1. Li2CoSe2 [P-4m2]: r2SCAN+rVV10 (remark: not the ground state) net magnetic moment 0.6 μB per atom
2. zirconium monosilicide (ZrSi) [Cmmm], at the lattice parameters of TiSi: DFT-LDA transverse speed of sound in a polycrystal 3.930 km/s, elastic Debye temperature 547.0 K
3. Mn3S2Te [P3m1]: SevenNet-0 (machine-learned potential) (remark: not the ground state) bulk modulus 55 GPa
4. Cd2ZnSeTe2 [Imm2], ε_biax = +3% in the (100) plane, all other strains zero: DFT-LDA (remark: doubtful: the gap is so narrow that the bands may be inverted) mean electron effective mass 0.04 electron masses
5. Au5HI4 [I4/mmm]: PBE+D3(BJ) (remark: doubtful) lattice constant c 4.308 Å, mean distance from the I site to its 2 nearest neighbours 2.690 Å
6. lanthanum copper oxysulfide (LaCuOS) [P4/nmm]: GGA-PBE lattice constant a 3.995 Å, lattice constant c 8.556 Å, density 6.091 g/cm³, mean distance to the nearest neighbour 2.394 Å [experimental value: a = 3.993, c = 8.553 Å (ZrCuSiAs type), density 6.14 g/cm³ (measured density)]
7. WMoS4 [P-6m2], +1.5% biaxial strain in the (0001) plane: DFT-LDA energy relative to the unstrained cell 6.786 meV/atom, mean in-plane stress, positive in tension 4.411 GPa
8. calcium hexaboride (CaB6) [Pm-3m]: PBEsol+SOC (remark: doubtful: differences from other cells or methods may come from unequal k-meshes, smearings or other settings) lowest optical phonon at the zone centre (negative if imaginary) 120.5 cm⁻¹
9. Ta5HfC3Si3 [Cm], (001)-plane biaxial strain: -1%: GGA-PBEsol volume 14 Å³ per atom
10. InScO3 [P63/mmc], at the lattice parameters of InGaO3: DFT-LDA (remark: doubtful) hole mass (harmonic mean over directions) 1.287 m_e
11. BiSbSeTe2 [Cm], +4.5% biaxial strain in the (001) plane, other dimensions held: PET-OMat-S+D3(BJ) (machine-learned potential) energy relative to the unstrained cell 23.82 meV/atom, mean in-plane stress, positive in tension 2.323 GPa
12. K3BaSe2I [P4/mmm]: rev-vdW-DF2 elastic constant C33 50.81 GPa, elastic constant C44 4.58 GPa, Poisson's ratio (Hill average) 0.275, longitudinal speed of sound in a polycrystal 3.298 km/s, transverse speed of sound in a polycrystal 1.837 km/s, elastic Debye temperature 173.1 K
13. LiCu3Si2 [P-3m1]: PET-MAD-S 1.6 (machine-learned potential) lowest optical phonon at the zone centre (negative if imaginary) 65.48 cm⁻¹
14. Al2WHfN4 [P3m1], at the lattice parameters of Cr2WHfN4: r2SCAN meta-GGA density of states within about 0.4 eV of the Fermi level 0.210 states/eV per atom
15. In2SeS [R3m], ε_biax = +1.5% in the (0001) plane, all other strains zero: optB88-vdW energy relative to the unstrained cell 3.436 meV/atom, mean in-plane stress, positive in tension 1.190 GPa
16. cubic perovskite calcium stannate: vdW-DF volume 14 Å³ per atom [experimental value: volume 12.28 Å³/atom (diffraction)]
17. SnPbSTe [R3m], under an applied pressure of 4.5 GPa: HSE06@PBE (remark: doubtful: the gap is so narrow that the bands may be crossed or inverted) calculated smallest direct gap 0.031 eV
18. BaAl2ZrO6 [P4/mmm]: rSCAN volume 10 Å³ per atom
19. Hf3ZrO8 [P-42m], -3.6% biaxial strain in the (001) plane: PET-MAD-S 1.6+D3(BJ) (machine-learned potential) volume 10 Å³ per atom
20. Sn4C3Ge [Pmm2]: DFT-LDA (remark: without LO-TO splitting) highest zone-center phonon frequency 800 cm⁻¹
21. WMoS2Te2 [P-6m2]: rVV10 (remark: without LO-TO splitting) highest zone-center phonon frequency 387 cm⁻¹
22. Pt2Cu3Al3 [P-6m2]: GGA-PBEsol density of states within about 0.2 eV of the Fermi level 0.441 states/eV per atom
23. Ta3NbC4 [Cmmm]: GGA-PBEsol density of states within about 0.2 eV of the Fermi level 0.340 states/eV per atom
24. ilmenite-type manganese metagermanate: PBE+U largest spin moment on one atom 4.629 μB [experimental value: ordered moment 4.6 μB (for Mn, 4.2 K, time-of-flight neutron powder diffraction)]
25. NbMoCo4 [F-43m], (001)-plane biaxial strain: -2.4%: GGA-PBEsol density of states within about 0.2 eV of the Fermi level 1.719 states/eV per atom, energy relative to the unstrained cell 18.84 meV/atom, mean in-plane stress, positive in tension -10.87 GPa
26. InGaAl4N6 [P3m1], (0001)-plane biaxial strain: -0.75%: GGA-PBEsol lattice constant a 3.162 Å, lattice constant c 15.63 Å, density 4.621 g/cm³, mean distance to the nearest neighbour 1.910 Å, shortest distance from N to its first shell of neighbours 1.870 Å, longest distance from N to its first shell of neighbours 2.059 Å
27. α-germanium telluride [R3m], ε_biax = +2.25% in the (0001) plane, all other strains zero: GW (G0W0 from PBE) calculated band gap 0.9 eV [experimental value: unstrained GeTe (R3m): optical gap 0.5 eV]
28. ThHg2 [P63/mmc], ε_biax = -3.6% in the (10-10) plane, all other strains zero: MACE-MPA-0 (machine-learned potential) lowest optical phonon at the zone centre (negative if imaginary) 47.86 cm⁻¹
29. La2ScAlO6 [I4/m]: GGA-PBE (remark: doubtful: it includes the strain energy of another functional's geometry) formation energy -3.5 eV per atom
30. ScNbSe4 [P-6m2]: PBE+D3(BJ) volume 22 Å³ per atom
31. MgZnO2 [Pmmn]: HSE06@PBE calculated smallest direct gap 4.772 eV [experimental value: MgZnO2 (alloy, P63mc): band gap 4.5 eV (film)]
32. MnFe2 [Fmmm]: AM05 density of states within about 0.2 eV of the Fermi level 1.175 states/eV per atom, mean Fermi velocity 2.840 10⁵ m/s, spin polarisation near the Fermi level 49.43 %, largest spin moment on one atom 2.268 μB